DFT results

NbCoNi2Al4 intermetallic in P4/mmm, No. 123 was studied in PBEsol, where its density of states within about 0.2 eV of the Fermi level equals 0.429 states/eV per atom, its spin polarisation near the Fermi level equals -8.45 % and its largest spin moment on one atom equals 0.842 μB.

Within r2SCAN, TaCu intermetallic in Pm-3m, No. 221 is found to have a density of states within about 0.2 eV of the Fermi level of 0.365 states/eV per atom.

LuLiSn2 in P4/nmm was studied in MS-PBEl, where its density of states within about 0.2 eV of the Fermi level equals 0.501 states/eV per atom.

Ag3Cu5 intermetallic in P2/m, No. 10 ((001) biaxial strain, ε = +1.5%) was studied in PBEsol (remark: doubtful: the k-mesh, or the interpolation on it, may be too coarse), where its density of states within about 0.2 eV of the Fermi level equals 0.297 states/eV per atom.

Within HSE06, PdPt2BiTe in P21/m (remark: doubtful: the cells may differ in a second way, such as a distortion that only some of them made, so their differences needn't come from the stated change) is found to have a density of states within about 0.2 eV of the Fermi level of 0.361 states/eV per atom.

the hafnium cobalt silicide Hf2CoSi2 in C2/m, No. 12 was studied in LDA, where its density of states within about 0.2 eV of the Fermi level equals 0.649 states/eV per atom.

BaCrSe3 in Pm-3m was studied in HSE06 (remark: not the ground state), where its density of states within about 0.2 eV of the Fermi level equals 0.335 states/eV per atom, its spin polarisation near the Fermi level equals 10.52 % and its largest spin moment on one atom equals 2.942 μB.

titanium disulfide in P6_3/mmc, No. 194 was studied in LDA, where its density of states within about 0.2 eV of the Fermi level equals 0.388 states/eV per atom.

ZrTi2Pt in Ama2 (on the lattice of Ti2VPt) was studied in PBEsol, where its density of states within about 0.2 eV of the Fermi level equals 1.065 states/eV per atom.

Within AM05, Mg2NiAl intermetallic in P6_3/mmc, No. 194 (-1.5% uniaxial strain parallel to [1-100]) is found to have a density of states within about 0.2 eV of the Fermi level of 0.327 states/eV per atom.

Within PBEsol, the titanium chromium nitride Ti4CrN5 in R-3m, No. 166 (fixed Hf4CrN5 cell) is found to have a density of states within about 0.2 eV of the Fermi level of 0.499 states/eV per atom, a spin polarisation near the Fermi level of -0.23 % and a largest spin moment on one atom of 2.316 μB.

Experiment gives Ni3Al (Pm-3m) an ordered moment of 0.075 μB (cubic Cu3Au type (L1_2), for Ni, magnetisation). Within r2SCAN, gamma′-trinickel aluminide is found to have a density of states within about 0.2 eV of the Fermi level of 0.582 states/eV per atom, a mean Fermi velocity of 3.140 10⁵ m/s, a spin polarisation near the Fermi level of -64.63 % and a largest spin moment on one atom of 0.326 μB.

Sm4SbSe3 in I4/mmm, No. 139 was studied in HSE06 (remark: doubtful: the cells may be in different spin or electronic states, so their differences needn't come from the stated change), where its density of states within about 0.2 eV of the Fermi level equals 1.289 states/eV per atom, its spin polarisation near the Fermi level equals 93.19 % and its largest spin moment on one atom equals 5.742 μB.

Ca2Au5Al2 intermetallic in P4/mmm, No. 123 ((100) biaxial strain, ε = -0.5%) was studied in MS2 (remark: doubtful), where its density of states within about 0.2 eV of the Fermi level equals 0.420 states/eV per atom.

the tantalum tungsten boride Ta2WB6 in R-3m, No. 166 (-2% uniaxial strain parallel to [11-20]) was studied in PBEsol, where its density of states within about 0.2 eV of the Fermi level equals 0.355 states/eV per atom, its energy relative to the unstrained cell equals 5.858 meV/atom and its uniaxial stress, positive in tension equals -10.54 GPa.

Within AM05, ordered BaTa0.5Nb0.5O3 in P4/mmm, No. 123 is found to have a density of states within about 0.2 eV of the Fermi level of 0.256 states/eV per atom.

Within r2SCAN, Pt2Zn4GaSi in P-6m2 is found to have a density of states within about 0.2 eV of the Fermi level of 0.142 states/eV per atom.

Within r2SCAN+SOC, the copper niobium antimonide CuNb2Sb3 in P-4m2, No. 115 is found to have a density of states within about 0.2 eV of the Fermi level of 0.541 states/eV per atom.

Within rSCAN, ScBiRu2O6 in C2/m is found to have a density of states within about 0.2 eV of the Fermi level of 0.537 states/eV per atom.

Mg3AuAg2 in P4/mmm was studied in SCAN, where its density of states within about 0.2 eV of the Fermi level equals 0.278 states/eV per atom.

Sn5Ge2Pb3 in R3m was studied in r2SCAN (remark: doubtful), where its density of states within about 0.2 eV of the Fermi level equals 0.217 states/eV per atom.

Within HSE06, D022 vanadium trialuminide in I4/mmm, No. 139 ([100]–[001] shear strain: +3.6%) is found to have a density of states within about 0.2 eV of the Fermi level of 0.114 states/eV per atom, an energy relative to the unstrained cell of 6.652 meV/atom and a shear stress of 4.111 GPa.

Within PBEsol, Ru6CoNi3 intermetallic in P4mm, No. 99 (fixed Fe6CoNi3 cell) is found to have a density of states within about 0.2 eV of the Fermi level of 1.110 states/eV per atom, a spin polarisation near the Fermi level of -2.07 % and a largest spin moment on one atom of 0.582 μB.

Ru2PtAl3 intermetallic in P4/mmm, No. 123 (under 5 GPa pressure) was studied in r2SCAN, where its density of states within about 0.2 eV of the Fermi level equals 0.416 states/eV per atom.